{"formula": "tetragonal Au2 Sc1", "sg": "I4/mmm", "xc": "BLYP", "a [Å]": 3.651, "c [Å]": 8.930, "observed": "a = 3.508, c = 8.725 Å (MoSi2 type)"}
{"formula": "tetragonal Mo2 N1", "sg": "I41/amd", "xc": "rVV10", "a [Å]": 4.296, "c [Å]": 8.074, "observed": "a = 4.2, c = 8 Å (diffraction)"}
{"formula": "rhombohedral S", "sg": "R-3", "xc": "r2SCANh", "a [Å]": 10.941, "c [Å]": 4.453, "observed": "a = 10.818, c = 4.28 Å (rhombohedral, S6 rings, 298 K, X-ray diffraction)"}
{"formula": "monoclinic Hg3 S4 Tl2", "sg": "C2/c", "xc": "hybrid DFT (HSE06)", "a [Å]": 12.023, "cell parameter along the b axis [Å]": 6.717, "c [Å]": 13.652, "angle between the a and c axes [°]": 110.50}
{"formula": "orthorhombic Cd1 Cs2 Ge3 S8", "sg": "P212121", "xc": "MS2", "a [Å]": 7.502, "cell parameter along the b axis [Å]": 13.376, "c [Å]": 17.144, "observed": "a = 7.419, b = 12.51, c = 17.084 Å (293 K, diffraction, on the paper's own axes)"}
{"formula": "holmium orthoferrite (HoFeO3)", "xc": "r2SCAN+rVV10", "a [Å]": 5.577, "cell parameter along the b axis [Å]": 7.540, "c [Å]": 5.214, "observed": "a = 5.591, b = 7.602, c = 5.278 Å (orthorhombic perovskite, 300 K, Pnma setting, powder X-ray diffraction, on the paper's own axes)"}
{"formula": "clinopyroxene LiCrGe2O6", "sg": "P21/c", "xc": "rVV10", "a [Å]": 9.692, "cell parameter along the b axis [Å]": 8.799, "c [Å]": 5.392, "angle between the a and c axes [°]": 103.15, "observed": "a = 9.792, b = 8.715, c = 5.335 Å (monoclinic pyroxene, low-temperature, 2 K, neutron powder diffraction, on the paper's own axes)"}
{"formula": "B2 ZrRu", "sg": "Pm-3m", "xc": "hybrid DFT (HSE06)", "a [Å]": 3.249, "observed": "a = 3.25 Å (diffraction)"}